Crystal  Symmetry  System  Method  Remark  Result  measured
AgCuPdSn  Pmmm  -  SG4  -  electronic density of states near the Fermi level (within about 0.2 eV) 0.366 states/eV per atom; mean magnitude of the group velocity on the Fermi surface 8.812 10⁵ m/s  -
Cs2O8Se2Sr  R-3m, #166  -  DFT (LDA)  -  computed Eg (direct) 3.954 eV  -
PbTh  P4/mmm, #123  -  DFT-r2SCAN  -  electronic density of states near the Fermi level (within about 0.2 eV) 0.642 states/eV per atom; mean magnitude of the group velocity on the Fermi surface 4.664 10⁵ m/s  -
ordered Li0.5Na0.5BiTe2  P2/m, #10  -  PET-MAD-S 1.6 (machine-learned potential)  -  mean atomic volume 31.5 Å3/atom  -
Cl2Mg  Fm-3m, #225  -  rVV10  doubtful: the cell is unstable against strain in DFT  elastic tensor component C11 142.3 GPa; elastic tensor component C12 7.40 GPa; elastic tensor component C44 -15.41 GPa  -
Cu3InSe6  Cmmm  -  DFT-r2SCAN  -  mean atomic volume 21.6 Å3/atom  -
BrH3Sn  Pmn21, #31  -  PET-MAD-S 1.6+D3(BJ) (machine-learned potential)  -  formation enthalpy -0.07 eV/atom  -
δ-NTa  Fm-3m, #225  at p = 5 GPa  LAK  -  mean atomic volume 10.8 Å3/atom  NTa (P6/mmm) at ambient pressure: volume 11.28 Å³/atom (diffraction)
FeCo7  P-6m2  -  DFT-HSE06  doubtful: the cell isn't fully relaxed  electronic density of states near the Fermi level (within about 0.2 eV) 0.263 states/eV per atom; DOS spin polarization near EF -7.99 %; maximum local spin moment 3.300 μ_B  -
AlInO3  R3c, #161  -3% equibiaxial strain in (10-10)  DFT-PBEsol  without LO-TO splitting  highest optical phonon frequency at Γ 724 cm-1  -
Al3Fe2Hf3Rh  P-62m, #189  -  optB86b-vdW  -  electronic density of states near the Fermi level (within about 0.2 eV) 0.785 states/eV per atom  -
ordered HgS0.4Te0.6  I-4m2, #119  -  SG4  -  formation enthalpy -0.09 eV/atom  -
Mg3Se5TeZn3  P3m1, #156  in the Cd3Zn3Se5Te lattice  DFT-HSE06  -  strong optical absorption onset E_onset at 10 μm⁻¹ 3.632 eV; reflectance at 589 nm 17.84 %; index of refraction n for 589 nm light 2.462; k at 589 nm 0.014; index of refraction n for 193 nm light 2.269; k at 193 nm 1.765  -
Al5NbNiTa  Pmm2, #25  -  DFT-HSE06  -  computed energy gap 0.00 eV  -
B2Fe5Ti  Immm, #71  -  PBEsol+DMFT  -  maximum long-time d-shell magnetic moment in the paramagnetic phase 1.459 μ_B; largest instantaneous d-shell moment m_inst 2.155 μ_B  -
VCr2B4  Immm  -  DFT-PBEsol  -  mean atomic volume 7.9 Å3/atom  -
Cd3Zn3S2Se4  Pm  +1.6% biaxial strain in the (001) plane  DD-r²SCANH  -  computed Eg (direct) 1.971 eV  -
NiPt  Pmma, #51  at p = 9 GPa  DFT-r2SCAN  -  magnetization M 0.64 μB per atom  Ni0.5Pt0.5 (alloy, Fm-3m) at ambient pressure: saturation moment per atom 0.22 μB (average moment per atom)
Y2MnZn4Ga3  P-4m2  -  PBEsol+SOC  -  electronic density of states near the Fermi level (within about 0.2 eV) 0.458 states/eV per atom; maximum local spin moment 3.537 μ_B; largest orbital moment magnitude on any atom 0.012 μ_B  -
chalcopyrite CuAlSe2  I-42d  -1.5% biaxial strain in the (100) plane  MS-B86bl  -  mean atomic volume 21.6 Å3/atom  unstrained CuAlSe2 (I-42d): volume 21.54 Å³/atom (diffraction)
Ag5Cu  P4/mmm  -  MACE-MPA-0 (machine-learned potential)  -  elastic tensor component C44 44.50 GPa; isotropic Poisson ratio (VRH) 0.356; longitudinal acoustic velocity (polycrystalline average) 3.556 km/s; isotropic aggregate VS 1.679 km/s; elastic-constant Debye temperature TD 218.6 K  -
PdPtSi4V6  Pm, #6  in the PtPdNi6Si4 lattice  r²SCAN+rVV10  -  electronic density of states near the Fermi level (within about 0.4 eV) 0.567 states/eV per atom  -
AlHg2LiSe4  I-4, #82  -  SevenNet-l3i5 (machine-learned potential)  without LO-TO splitting  highest optical phonon frequency at Γ 340 cm-1  -
Y2C electride  R-3m  +0.75% biaxial strain in the (10-10) plane  SevenNet-l3i5 (machine-learned potential)  -  strain energy per atom 1.005 meV/atom; mean in-plane normal stress in the tension-positive convention 0.914 GPa  -
B2In3N4P  I-4m2, #119  -  PET-OMAD-S (machine-learned potential)  -  formation enthalpy 0.04 eV/atom  -
S3SnSr  Cmcm, #63  -  DFT-PBEsol  doubtful: the gap is so narrow that the bands may be inverted  directionally averaged hole effective mass (harmonic mean) 0.340 m_0  -
IrNi2Ta  P4/mmm, #123  -  OFR2  -  mean atomic volume 13.0 Å3/atom  -
InNb2Sn3  Fdd2, #43  -  r²SCAN+rVV10  doubtful: it includes the strain energy of another functional's geometry  formation enthalpy -0.12 eV/atom  -
Co4NiRh  P-6m2, #187  -  r²SCAN+rVV10  -  K0 239 GPa  -
Cs2KYBr6  P4/mmm  P4/mmm order with 67% unlike pairs  PBE0  -  computed energy gap 5.50 eV  -
MnFe2Co4Pt2  P3m1  +2% biaxial strain in the (0001) plane, other dimensions held  DFT-PBEsol  -  mean NN distance 2.489 angstrom; minimum distance from Fe to its nearest neighbors 2.422 angstrom; longest Fe bond length in the first coordination shell 2.669 angstrom  -
CCo2  Pnnm, #58  uniaxial strain ∥ [100]: -0.75%  DFT-r2SCAN  doubtful: the average over energy may be far from the value at the Fermi level itself, and can even change the other way  electronic density of states near the Fermi level (within about 0.2 eV) 0.874 states/eV per atom  -